First-principles data

monoclinic Y2O3 (C2/m), +1.5% uniaxial strain along [100] by HSE06+BSE → electron–hole binding energy of the lowest direct excitonic state 0.606 eV, n_BSE(589 nm) 2.074 [experiment: unstrained Y2O3 (B, C2/m): refractive index 1.97 (at 589 nm)]
CsPbCO3F (P-6m2), under biaxial strain of +1.5% in the (0001) plane by HSE06+BSE → electron–hole binding energy of the lowest direct excitonic state 0.668 eV, n_BSE(589 nm) 1.999
C2HgN2S2 (C2/m), under 2 GPa by HSE06+BSE → electron–hole binding energy of the lowest direct excitonic state 0.833 eV, n_BSE(589 nm) 2.258
ScSbF6 (C2/m) by HSE06+BSE → electron–hole binding energy of the lowest direct excitonic state 0.975 eV, lowest bright exciton energy 4.779 eV, n_BSE(589 nm) 1.737
NaLuRuH6 (F-43m) by HSE06+BSE (remark: doubtful) → electron–hole binding energy of the lowest direct excitonic state 0.536 eV, n_BSE(589 nm) 2.469
tialite (Al2TiO5) by HSE06+BSE → electron–hole binding energy of the lowest direct excitonic state 1.093 eV, lowest bright exciton energy 3.959 eV, n_BSE(589 nm) 2.050 [experiment: refractive index 1.98 (orthorhombic, at 589 nm, least principal value)]
La2CaSnO6 (R-3) by HSE06+BSE (remark: doubtful) → electron–hole binding energy of the lowest direct excitonic state 0.943 eV, lowest bright exciton energy 5.227 eV, n_BSE(589 nm) 2.063
Rb2CdF2I2 (I4/mmm), under biaxial strain of -0.5% in the (001) plane by HSE06+BSE → electron–hole binding energy of the lowest direct excitonic state 0.679 eV, lowest bright exciton energy 3.015 eV, n_BSE(589 nm) 1.986
huanzalaite (MgWO4), under biaxial strain of -1% in the (001) plane by HSE06+BSE → electron–hole binding energy of the lowest direct excitonic state 1.100 eV, lowest bright exciton energy 4.134 eV, n_BSE(589 nm) 2.199 [experiment: unstrained MgWO4 (P2/c): refractive index 2.167 (at 1064 nm, greatest principal value, prisms)]
delafossite CuAlO2 (R-3m), ε_biax = +3% in the (10-10) plane, all other strains zero by HSE06+BSE (remark: doubtful: the reference from which the result counts may be unsound) → electron–hole binding energy of the lowest direct excitonic state 0.900 eV
RbLaO2 (R3m) by HSE06+BSE (remark: doubtful) → electron–hole binding energy of the lowest direct excitonic state 0.574 eV, lowest bright exciton energy 4.712 eV, n_BSE(589 nm) 2.014
BaSO4 (I41/amd) by HSE06+BSE → electron–hole binding energy of the lowest direct excitonic state 1.083 eV, n_BSE(589 nm) 1.710 [experiment: BaSO4 (barite, Pnma): refractive index 1.637 (at 589 nm, mean index)]
Na3LiCl2I2 (C2) by HSE06+BSE → electron–hole binding energy of the lowest direct excitonic state 0.827 eV, lowest bright exciton energy 4.002 eV, n_BSE(589 nm) 1.824
Ba2GeO4 (I4/mmm) by G0W0+BSE → electron–hole binding energy of the lowest direct excitonic state 0.555 eV, lowest bright exciton energy 4.074 eV, n_BSE(589 nm) 2.115 [experiment: Ba2GeO4 (orthorhombic, Pnma): refractive index 1.87 (at 589 nm, greatest principal value)]
AlNH2 (P3m1), using the GaNH2 cell parameters by HSE06+BSE → electron–hole binding energy of the lowest direct excitonic state 1.046 eV, lowest bright exciton energy 5.333 eV, n_BSE(589 nm) 1.943
Ba3Ti2O7 (I4/mmm) by G0W0+BSE → electron–hole binding energy of the lowest direct excitonic state 0.461 eV, lowest bright exciton energy 3.194 eV, n_BSE(589 nm) 2.317
NaCa2AgBr6 (R3) by HSE06+BSE → electron–hole binding energy of the lowest direct excitonic state 0.870 eV, lowest bright exciton energy 3.740 eV, n_BSE(589 nm) 1.974
GaNbO4 (I-4) by HSE06+BSE → electron–hole binding energy of the lowest direct excitonic state 2.567 eV, lowest bright exciton energy 4.235 eV, n_BSE(589 nm) 1.715
β-cristobalite SiO2 (I-42d) by HSE06+BSE → electron–hole binding energy of the lowest direct excitonic state 1.321 eV, n_BSE(589 nm) 1.522 [experiment: SiO2 (α-cristobalite): refractive index 1.484 (single value); SiO2 (α-quartz, P3121): exciton binding energy 0.6 eV (single crystal, approximate, absorption edge minus first exciton peak)]
SnHfO3 (P2_1/m), using the PbHfO3 cell parameters by HSE06+BSE → electron–hole binding energy of the lowest direct excitonic state 0.449 eV, lowest bright exciton energy 2.708 eV, n_BSE(589 nm) 2.713
GeGa2O4 (Ama2), under biaxial strain of -2% in the (010) plane by HSE06+BSE → electron–hole binding energy of the lowest direct excitonic state 0.639 eV, lowest bright exciton energy 4.047 eV, n_BSE(589 nm) 2.101
GaTaO4 (C2/m) by G0W0+BSE → electron–hole binding energy of the lowest direct excitonic state 1.080 eV, lowest bright exciton energy 5.712 eV, n_BSE(589 nm) 2.043
GaPbIO6 (P312) by G0W0+BSE → electron–hole binding energy of the lowest direct excitonic state 0.533 eV, lowest bright exciton energy 3.902 eV, n_BSE(589 nm) 2.062
Si2N2O (Cmc2_1), under biaxial strain of -4.5% in the (010) plane by HSE06+BSE → electron–hole binding energy of the lowest direct excitonic state 0.616 eV, lowest bright exciton energy 6.825 eV, n_BSE(589 nm) 1.911 [experiment: unstrained Si2N2O (sinoite, Cmc21): refractive index 1.855 (at 589 nm, middle principal value)]